Benchmark for BaHgSn (P63/mmc)

Volume
- calculated, SG4: 32.39 Å³/atom
- calculated, r²SCAN: 34.23 Å³/atom
- calculated, r²SCAN+rVV10: 33.37 Å³/atom
- calculated, GGA-PBE: 34.91 Å³/atom
- calculated, GGA-PBEsol: 32.58 Å³/atom
- calculated, SevenNet-0 (machine-learned potential): 34.85 Å³/atom
- experiment: 33.17 Å³/atom (diffraction)

Lattice constant a
- calculated, r²SCAN: 4.949 Å
- experiment: 4.862 Å (diffraction)

Lattice constant c
- calculated, r²SCAN: 9.676 Å
- experiment: 9.721 Å (X-ray diffraction)